{"compound": "IrPO2F6", "space_group": "Cmmm", "method": "r2SCAN+D3(BJ)", "largest single-site spin moment (m_max) [μ_B]": 1.282}
{"compound": "AuUP2", "space_group": "I4/mmm", "method": "DFT-HSE06", "remark": "doubtful", "largest single-site spin moment (m_max) [μ_B]": 1.774}
{"compound": "Mg2V3O8", "space_group": "C2/m", "method": "DFT-r2SCAN", "largest single-site spin moment (m_max) [μ_B]": 0.979}
{"compound": "Mn3IrRhSe8", "space_group": "Cm", "method": "HSE12s", "remark": "not the ground state", "largest single-site spin moment (m_max) [μ_B]": 4.570}
{"compound": "CrNa3H6", "space_group": "C2/m", "method": "DFT-PBEsol", "largest single-site spin moment (m_max) [μ_B]": 2.642, "median photon energy of the optical transitions [eV]": 5.996}
{"compound": "CrLaCl2F4", "space_group": "I4/mmm", "system": "+2% biaxial strain in the (001) plane", "method": "DFT-PBEsol", "largest single-site spin moment (m_max) [μ_B]": 2.792, "MCA energy (positive for easy-axis anisotropy) [meV per atom]": 0.005, "Ku [MJ/m³]": 0.036, "orbital contribution to the magnetic moment of the most magnetic element [μ_B]": -0.046, "total energy per atom referenced to zero strain [meV per atom]": 9.428, "⟨σ∥⟩ (tension positive) [GPa]": 3.517}
{"compound": "NiSn2F6", "space_group": "P-3", "system": "spins ferromagnetic", "method": "BEEF-vdW", "largest single-site spin moment (m_max) [μ_B]": 1.671}
{"compound": "NiBa3O4", "space_group": "R-3c", "system": "+1% uniaxial strain along [0001]", "method": "DFT-PBEsol", "largest single-site spin moment (m_max) [μ_B]": 1.244, "total energy per atom referenced to zero strain [meV per atom]": 0.381, "longitudinal stress in uniaxial tension (+) or compression (−) [GPa]": 0.832}
{"compound": "CuNaKRbF6", "space_group": "F-43m", "method": "DFT-PBEsol", "largest single-site spin moment (m_max) [μ_B]": 1.094}
{"compound": "BaSrLaRuO6", "space_group": "F-43m", "method": "OFR2", "remark": "not the ground state", "largest single-site spin moment (m_max) [μ_B]": 1.994}
{"compound": "GaCrB2O6", "space_group": "R-3", "system": "spins up-up-down", "method": "AM05", "largest single-site spin moment (m_max) [μ_B]": 2.400, "energy relative to the ferromagnetically initialized state [meV per Cr atom]": 0.840}
{"compound": "Mn2BaAs2", "space_group": "I4/mmm", "method": "SCAN", "largest single-site spin moment (m_max) [μ_B]": 3.673, "measured": "ordered moment = 3.9 μB (ThCr2Si2 type, for Mn)"}
{"compound": "MnLi2Cl4", "space_group": "I-4", "system": "spins parallel", "method": "PBEsol+SOC", "largest single-site spin moment (m_max) [μ_B]": 4.335, "largest orbital moment magnitude on any atom [μ_B]": 0.004}
{"compound": "FeLaO3", "space_group": "R-3c", "system": "spins 90° spiral", "method": "PBEsol+U", "largest single-site spin moment (m_max) [μ_B]": 3.873, "measured": "FeLaO3 (Pnma): ordered moment = 3.77 μB (powder, for Fe, time-of-flight neutron diffraction)"}
{"compound": "CuGe2O5", "space_group": "P-1", "system": "on the lattice of CdGe2O5", "method": "AK13", "largest single-site spin moment (m_max) [μ_B]": 0.676}
{"compound": "H4CoO2F2", "space_group": "C2/m", "method": "DFT-r2SCAN", "largest single-site spin moment (m_max) [μ_B]": 2.738}
{"compound": "thortveitite-type Cu2As2O7", "method": "HSEsol", "largest single-site spin moment (m_max) [μ_B]": 0.771}
{"compound": "TaFeLaBaO6", "space_group": "Cm", "method": "DFT-HSE06", "largest single-site spin moment (m_max) [μ_B]": 3.672}
{"compound": "Cr2VScO6", "space_group": "R3", "method": "BLYP", "remark": "not the ground state", "largest single-site spin moment (m_max) [μ_B]": 2.435}
{"compound": "MgV2ZrO6", "space_group": "R3", "system": "spins alternating (10-10) planes", "method": "DFT-HSE06", "largest single-site spin moment (m_max) [μ_B]": 1.830}
{"compound": "PbMnTeO6", "space_group": "P312", "method": "DFT-HSE06", "remark": "not the ground state", "largest single-site spin moment (m_max) [μ_B]": 2.945}
{"compound": "Cr2Te2ClI", "space_group": "Pmm2", "system": "on the lattice of Cr2Se2ClI", "method": "DFT-HSE06", "largest single-site spin moment (m_max) [μ_B]": 3.226}
{"compound": "C6H18Cr2N12", "space_group": "R-3", "system": "+0.8% uniaxial strain along [1-100]", "method": "r2SCAN+rVV10", "largest single-site spin moment (m_max) [μ_B]": 2.697, "total energy per atom referenced to zero strain [meV per atom]": 0.051, "longitudinal stress in uniaxial tension (+) or compression (−) [GPa]": 0.157}
{"compound": "CrBaS2", "space_group": "P4/nmm", "system": "spins up-up-down-down", "method": "DFT-PBEsol", "largest single-site spin moment (m_max) [μ_B]": 3.184, "energy relative to the ferromagnetically initialized state [meV per Cr atom]": 32.91}